MgNiAl5 [Cmcm] was studied in r2SCAN, where its total magnetic moment per atom equals 0.00 Bohr magnetons per atom.
Within r2SCAN, FePt3 [I4/mmm] is found to have a total magnetic moment per atom of 1.07 Bohr magnetons per atom. Measurements on Fe0.25Pt0.75 (alloy, Fm-3m) find a saturation moment per atom of 0.94 μB (4.2 K, magnetization).
Cu3GeO5 [Pmma, #51] was studied in r2SCAN, where its total magnetic moment per atom equals 0.00 Bohr magnetons per atom.
MgNi2Bi [P3, #143] was studied in r²SCAN+rVV10 (remark: the magnetic order is undecided), where its total magnetic moment per atom equals 0.15 Bohr magnetons per atom.
Within r²SCAN+U, YPtCrO5 [P21/c, #14] is found to have a total magnetic moment per atom of 0.00 Bohr magnetons per atom.
Within r²SCAN+rVV10, PtSi2As4 [R3] is found to have a total magnetic moment per atom of 0.00 Bohr magnetons per atom.
Within r²SCAN+rVV10, ZnNiSb2S5 [Pbcm, #57] is found to have a total magnetic moment per atom of 0.00 Bohr magnetons per atom.
Sr2RhSe3F [P21/c, #14] was studied in r2SCAN, where its total magnetic moment per atom equals 0.00 Bohr magnetons per atom.